| formula | space group | case | method | remark | result | experiment |
|---|---|---|---|---|---|---|
| copper aluminate spinel | - | - | r2SCAN meta-GGA | - | highest spin moment of any atom 0.661 μB | - |
| monoclinic Cr3V2O8 | No. 4 | - | r2SCAN meta-GGA | - | highest spin moment of any atom 2.970 μB | - |
| rhombohedral KV4Ni3O12 | No. 148 | - | PBE+U | - | highest spin moment of any atom 1.770 μB | - |
| rhombohedral Li2NiMn3O8 | No. 166 | - | r2SCAN meta-GGA | - | highest spin moment of any atom 2.940 μB | LiNi0.5Mn1.5O4 (P4332): ordered moment 2.8 μB (for Mn, at 5 K, by neutron diffraction, on a powder) |
| LiVI4 | - | sheet | AM05 | not the ground state | highest spin moment of any atom 2.178 μB | - |
| tetragonal Bi2IrCoO6 | No. 99 | - | HSE06 hybrid DFT | - | highest spin moment of any atom 0.479 μB | - |
| orthorhombic TaV3O8 | No. 65 | (100) in-plane biaxial strain of +0.8% | DFT (PBE) | - | highest spin moment of any atom 1.335 μB | - |
| monoclinic KFeS2O8 | No. 12 | - | r2SCAN meta-GGA | - | highest spin moment of any atom 4.200 μB | - |
| monoclinic Sr9Mg2Gd2Si10 | No. 12 | - | PBE+U | - | highest spin moment of any atom 7.060 μB | - |
| orthorhombic La4TlCoO8 | No. 65 | - | PBE+U | - | highest spin moment of any atom 2.460 μB | - |
| GdPdAl3 | Cmmm | - | PBE+U | - | highest spin moment of any atom 6.950 μB | - |
| tetragonal Fe2IrPd | No. 123 | (001) in-plane biaxial strain of -0.8% | DFT (PBE) | - | highest spin moment of any atom 2.840 μB; elastic strain energy 1.446 meV per atom; mean in-plane stress (negative in compression) -2.088 GPa | - |
| indite (iron indium sulfide) | - | ε = +3.6% along [001], all other strain components zero | HSE06 hybrid DFT | - | highest spin moment of any atom 3.405 μB | - |
| CuMn2SbSe4 | Cm | - | DFT-LDA | - | highest spin moment of any atom 3.734 μB | - |
| orthorhombic Eu2RuIrGe2 | No. 26 | - | PBE+U | - | highest spin moment of any atom 6.720 μB | - |
| orthorhombic magnesium chromite | No. 36 | - | vdW-DF-C09 | - | highest spin moment of any atom 2.561 μB | MgCr2O4 (I41/amd): ordered moment 1.63 μB (for Cr, neutron powder diffraction) |
| LiAgMn2O4 | P2/m | spins ferromagnetic | HSE06 hybrid DFT | - | highest spin moment of any atom 3.765 μB | - |
| orthorhombic Na2ScFeF7 | No. 74 | - | r2SCAN meta-GGA | - | highest spin moment of any atom 3.690 μB | - |
| Cu2Mn2OF6 | Fd-3m | - | PBE+U | - | highest spin moment of any atom 4.520 μB | - |
| tetragonal Ba2RuPbO6 | No. 123 | [100] axis strained uniaxially by +2.4% | DFT (PBE) | - | highest spin moment of any atom 1.837 μB | - |
| tetragonal Mn4SeTe3 | No. 99 | - | rev-vdW-DF2 | - | highest spin moment of any atom 3.567 μB | - |
| tetragonal LiAsCr4O8 | No. 119 | (001) in-plane biaxial strain of +1% | DFT (PBEsol) | - | highest spin moment of any atom 2.245 μB; elastic strain energy 1.108 meV per atom; mean in-plane stress (negative in compression) 1.691 GPa | - |
| stranskiite (CuZn2As2O8) | - | (010) in-plane biaxial strain of +2.25% | HSE06 hybrid DFT | - | highest spin moment of any atom 0.741 μB | - |
| Ta2VMn3Ga3 | Ima2 | - | DFT (PBE) | - | highest spin moment of any atom 2.410 μB | - |
| orthorhombic Cs3CuCoO4 | No. 63 | - | PBE+U | - | highest spin moment of any atom 1.820 μB | - |
| LiMnO2 | P-1 | -1.5% biaxial strain in the (001) plane | HSE06 hybrid DFT | - | highest spin moment of any atom 3.701 μB | LiMnO2 (Pmmn): ordered moment 3.69 μB (for Mn, at 11 K, by neutron diffraction, on a powder) |
| 6H-Ba3Cr2MoO9 | - | - | r2SCAN meta-GGA | - | highest spin moment of any atom 2.730 μB | - |
| KNi3F7 | Imma | - | r2SCAN meta-GGA | - | highest spin moment of any atom 1.770 μB | - |
| 2H-barium manganite | No. 194 | (0001) in-plane biaxial strain of -0.75% | DFT (PBEsol) | - | highest spin moment of any atom 2.667 μB; elastic strain energy 1.219 meV per atom; mean in-plane stress (negative in compression) -1.714 GPa | unstrained BaMnO3 (P63/mmc): ordered moment 1.31 μB (for Mn, 1.7 K, neutron powder diffraction) |
| orthorhombic chromium sulfide bromide | No. 59 | - | DFT-LDA | - | highest spin moment of any atom 2.670 μB | ordered moment 3.09 μB (orthorhombic FeOCl-type, for Cr, 1.8 K, neutron powder diffraction) |
| trigonal MgMnTe2 | No. 164 | - | DFT-LDA | not the ground state | highest spin moment of any atom 4.613 μB | - |
| Cu4V3MnO8 | R-3m | - | PBE+U | - | highest spin moment of any atom 4.440 μB | - |